When Al3YO6 (R-3) is calculated with HSE03, the theoretical smallest direct gap is 6.481 eV.
When LiNO3 (R3m) is calculated with HSE06@PBE, the theoretical smallest direct gap is 4.663 eV.
We ran GW (G0W0@PBE) on 2H delafossite GaCuO2 ((0001)-plane biaxial strain: -0.5%) and found that its theoretical smallest direct gap is 2.678 eV. When unstrained GaCuO2 (Pna21) is measured, the band gap is 1.47 eV (powder, diffuse reflectance absorption edge).
We ran HSEsol on CaF2 (Fm-3m) and found that its theoretical smallest direct gap is 9.640 eV. In the lab, CaF2 (Fm-3m) shows a smallest direct gap of 11.7 eV (fluorite, single crystal, Γ15-Γ1 interband transition, above exciton peak, reflection spectra).
We ran DFT (LDA) on 3C-SiC (F-43m) (uniaxially strained by +2.4% along [001]) and found that its theoretical smallest direct gap is 4.465 eV. Measurements on unstrained SiC (cubic, F-43m) find a smallest direct gap of 6.0 eV (300 K).
We ran WC on ordered Mg0.5Zn0.5O (C2/m) and found that its theoretical smallest direct gap is 2.175 eV. When Mg0.5Zn0.5O (alloy, P63mc) is measured, the band gap is 4.5 eV (film).
When Hg2Li3SbO6 (C2/m) is calculated with HSE06@PBE, the theoretical smallest direct gap is 2.366 eV.
We ran DFT (PBEsol) on HfSnSiO6 (P2) (uniaxially strained by -1% along [010]) and found that its theoretical smallest direct gap is 3.491 eV.
When ordered ZrCoP0.5Sb0.5 (R3m) (under 4.5 GPa) is calculated with GW (G0W0@PBE), the theoretical smallest direct gap is 1.387 eV.
When ordered AlP0.5As0.5 (Cm) is calculated with DFT (r2SCAN), the theoretical smallest direct gap is 2.159 eV.
When Na2CoGaO4 (P-3m1) is calculated with LAK, the theoretical smallest direct gap is 2.339 eV.
When NbNaO3 (R3m) is calculated with GW (G0W0@PBE), the theoretical smallest direct gap is 4.925 eV. As measured, NbNaO3 (Pbcm) has a smallest direct gap of 4.45 eV (295 K, spectroscopic ellipsometry).
When FeVSb (F-43m) is calculated with DFT (PBEsol), the theoretical smallest direct gap is 0.976 eV.
We ran HSE06@PBE on a nanosheet of ordered W0.5Mo0.5O3 (biaxially strained in plane by +1.6%) and found that its theoretical smallest direct gap is 4.127 eV.
When InHF2 (P4/mmm) ((001)-plane biaxial strain: -0.8%) is calculated with PBEsol+D3(BJ), the theoretical smallest direct gap is 2.315 eV.
When ZnCdSiO4 (Imma) is calculated with mBJ, the theoretical smallest direct gap is 3.223 eV.
We ran GW (G0W0@PBE) on S (P3_121) and found that its theoretical smallest direct gap is 4.419 eV.
We ran PBE0@PBE on ordered HfSn0.5Ge0.5O4 (Cmmm) ((010)-plane biaxial strain: +0.75%) and found that its theoretical smallest direct gap is 4.422 eV.
When ZnCO3 (R-3c) (at the lattice parameters of MnCO3) is calculated with RPBE+U, the theoretical smallest direct gap is 3.804 eV.
When Mg4S3Te (Pm) (+2.25% uniaxial strain along [010]) is calculated with PBE0@PBE, the theoretical smallest direct gap is 3.820 eV.
When ordered CdBeS1.5Se0.5 (Pmm2) is calculated with PBE+D3, the theoretical smallest direct gap is 1.633 eV.
When PtSnS2Se2 (P3m1) is calculated with GW (G0W0@PBE), the theoretical smallest direct gap is 1.522 eV.
We ran HSE06@PBE on BaPbHf2O6 (P4/mmm) and found that its theoretical smallest direct gap is 5.022 eV.
When ordered NaTa0.5Nb0.5O3 (R-3) is calculated with DFT (PBEsol), the theoretical smallest direct gap is 2.211 eV.